Q: What does r²SCAN+DMFT at 600 K with a fixed double counting give for cubic Fe₂Pd₆B in Fm-3m, no. 225 (double counting: fixed, bands: r2scan, kelvin: 600)?
A: The minimum of the magnetic-ion character at the VBM and at the CBM (DMFT, 0 if gapless or if the gap is set by a wide band) is 0.00 % and the site-averaged persistent magnetic moment μ_Fe in DMFT is 2.99 μB.

Q: What does r²SCAN+rVV10 give for orthorhombic Sc₅Si₂Bi₂ in Cmce, no. 64?
A: The cell volume per atom is 22.1 Å³/atom.

Q: What does r2SCAN give for tetragonal MnCoIr₂ in P4/mmm, no. 123?
A: The cell volume per atom is 13.3 Å³/atom.

Task: estimate the r2SCAN result for tetragonal Ti₅Sn₂Si in I4/mcm, no. 140.
Answer: compression modulus 121 GPa

Task: estimate the r²SCAN+U result for hexagonal RbFeO₂ in P6₃22, no. 182.
Answer: theoretical density 4.17 g/cc and E_compound − E_competing phases 84 meV atom⁻¹

Q: What does r²SCAN+rVV10 give for AgO in P42/mmc?
A: The cell volume per atom is 14.3 Å³/atom.
In experiments on AgO (C2/c), the volume is 13.33 Å³/atom (diffraction).

Q: What does r²SCAN+U+rVV10 give for tetragonal FeWO₄Cl in P4/nmm, no. 129?
A: The compression modulus is 46 GPa.

Task: estimate the HSE06 result for orthorhombic Ca₆Pd₅RhF₂₄ in Fmmm, no. 69.
Answer: cell volume per atom 13.7 Å³/atom

Task: estimate the r²SCAN+rVV10 result for tetragonal MoGe₃P₅ in P4/nmm, no. 129.
Answer: theoretical density 5.28 g/cc, E_compound − E_competing phases 321 meV atom⁻¹, crystal binding energy relative to isolated atoms 3.90 eV atom⁻¹ and electronic density of states at the Fermi level N(EF) 0.32 per eV per atom

Task: estimate the r2SCAN result for the (110) surface of LiMnCoGe in F-43m.
Answer: surface energy per unit area 1.38 J/m²

Task: estimate the HSE06, with r²SCAN's spin-orbit correction result for Na3GaAs2 in Ibam (light: sun, lifetime: 1, gap: HSE06, bands: semilocal).
Answer: calculated band-gap energy (Eg) in the PV cell 1.32 eV

Q: What does r2SCAN give for rhombohedral Fe₅Co₄Ge in R-3m, no. 166?
A: The G is 113 GPa and the Young's modulus of elasticity is 287 GPa.